Computed values

Br$_{4}$GeMg (P2/m) by r2SCAN+rVV10 -> elastic shear modulus 11 GPa, elastic modulus (E) 28 GPa
rock-salt magnesium selenide by DFT-r2SCAN -> elastic shear modulus 47 GPa, elastic modulus (E) 113 GPa
2H-gallium monoarsenide by r2SCAN+rVV10 -> elastic shear modulus 47 GPa, elastic modulus (E) 117 GPa [experimental value: GaAs (F-43m): shear modulus 46.6 GPa, Young's modulus 119 GPa (single crystal)]
SmTe$_{2}$Tl (R-3m) by r2SCAN+rVV10 -> elastic shear modulus 21 GPa, elastic modulus (E) 53 GPa
Hf$_{3}$N$_{4}$Sr (R-3m) by DFT-r2SCAN -> elastic shear modulus 150 GPa, elastic modulus (E) 365 GPa
InSc$_{5}$ (Cmmm) by DFT-r2SCAN -> elastic shear modulus 40 GPa, elastic modulus (E) 99 GPa
Au2CdIn (Pm) by DFT-r2SCAN -> elastic shear modulus 15 GPa, elastic modulus (E) 42 GPa
BiInS$_{3}$ (P2$_{1}$/m) by r2SCAN+rVV10 -> elastic shear modulus 22 GPa, elastic modulus (E) 56 GPa
BaZrO3 (I4/mcm) by DFT-r2SCAN -> elastic shear modulus 96 GPa, elastic modulus (E) 240 GPa [experimental value: BaZrO3 (Pm-3m): Young's modulus 240.5 GPa (polycrystal, 96% dense, 298 K); BaZrO3 (cubic perovskite, Pm-3m): shear modulus 103 GPa]
Ga7AlP8 (F-43m) by DFT-r2SCAN -> elastic shear modulus 57 GPa, elastic modulus (E) 140 GPa
Bi10Te3 (R-3m) by r2SCAN+rVV10 -> elastic shear modulus 18 GPa, elastic modulus (E) 46 GPa
IrTiZr (P4/nmm) by DFT-r2SCAN -> elastic shear modulus 71 GPa, elastic modulus (E) 186 GPa
In2Te5O13 (P-1) by r2SCAN+rVV10 -> elastic shear modulus 32 GPa, elastic modulus (E) 80 GPa
In$_{4}$O$_{12}$Sn$_{3}$ (P-1) by r2SCAN+rVV10 -> elastic shear modulus 70 GPa, elastic modulus (E) 188 GPa
Au$_{2}$NaSb$_{2}$ (C2/m) by r2SCAN+rVV10 -> elastic shear modulus 17 GPa, elastic modulus (E) 46 GPa
BaBi$_{2}$Li$_{2}$ (P4/nmm) by r2SCAN+rVV10 -> elastic shear modulus 18 GPa, elastic modulus (E) 46 GPa